Computed values

Formula	Symmetry	System	Theory	Result	lab value
Mg$_{3}$FeGe$_{2}$O$_{8}$	Pmc2$_{1}$	-	r²SCAN+U	shear modulus 63 GPa; Young's modulus 163 GPa	-
Hf2Ti2C3	C2/m	-	DFT (r2SCAN)	heat of formation -0.97 eV per atom	-
tetragonal zircon BiVO$_{4}$	I4$_{1}$/amd	-	Boltzmann equation in r²SCAN	proportion of κ$_{L}$ due to wave-like phonon tunnelling at 300 K (Boltzmann equation, r2SCAN) 23.24 %; ratio of maximum to minimum directional lattice thermal conductivity at 300 K from the Boltzmann transport equation with the r2SCAN functional 1.58; lowest directional κ$_{L}$ at 300 K (r2SCAN, phonon BTE) 1.59 W/(m·K); average phonon broadening relative to mode frequency at 300 K from the BTE with the r2SCAN functional 6.66 %; isotropic average of the lattice thermal conductivity tensor at 300 K (Boltzmann transport, r2SCAN meta-GGA) 1.89 W/(m·K); isotropically averaged lattice contribution to the thermal conductivity for a crystallite size of 20 nm at 300 K (DFT, r2SCAN) 1.42 W/(m·K)	BiVO4 (C2/c): thermal conductivity = 1.74 W/(m K) (polycrystal, 96% dense, 295 K, laser flash diffusivity with DSC heat capacity)
Zr2AsTe2	R-3m	-	r²SCAN+D4	V/N 26.5 Å³/atom	-
Sc$_{4}$AsS$_{3}$	R-3m	spin-orbit: if heavy	r²SCAN with the coupling to phonons	γ (r2SCAN, with SOC correction if any) 12.50 mJ/(mol K²)	-
Mg2Si3O8	C2/m	-	hybrid DFT (HSE06)	theoretical energy gap 7.41 eV	-
Mn7Fe	Im-3m	(411) surface	DFT (r2SCAN)	surface formation energy 1.89 J/m2	-
RbEr$_{2}$Cu$_{3}$S$_{5}$	Cmcm	-	DFT (r2SCAN)	shear modulus 37 GPa; Young's modulus 93 GPa	-
(104) Ni$_{4}$BeZn$_{3}$ surface	P4/mmm	nonmagnetic calculation	DFT (r2SCAN)	surface formation energy 1.85 J/m2	-
Nb$_{3}$Se$_{2}$	I4/mmm	-	DFT (r2SCAN)	spin polarization of the current (negative for minority spin) 0.00 %; minimum plasma frequency over all directions 1.63 eV; maximum plasma frequency over all directions 4.94 eV; ρ$_{0λ}$ 18.1 10⁻¹⁶ Ω m²; (ρλ)_min (best transport axis) 12.7 10⁻¹⁶ Ω m²; resistivity scaling figure of merit ρ$_{0}$ × λ (worst axis) 120.0 10⁻¹⁶ Ω m²	-
Dy$_{3}$GaO$_{6}$	Cmc2$_{1}$	-	DFT (r2SCAN)	crystal density 8.23 g/cc; E$_{hull}$ (compound itself excluded from the hull) -3 meV/atom	-
Pd$_{4}$Cu$_{5}$Al	P-1	-	G0W0 from r²SCAN	excited-electron lifetime at 2 eV from one-shot GW 13.2 fs; mean free path for inelastic scattering of 2 eV electrons at the G0W0 level 13.3 nm; mean free path for inelastic scattering of 5 eV electrons at the G0W0 level 2.2 nm; inelastic lifetime τ of 2 eV holes in the G0W0 approximation 6.8 fs; hole IMFP at 2 eV (G0W0) 0.7 nm	-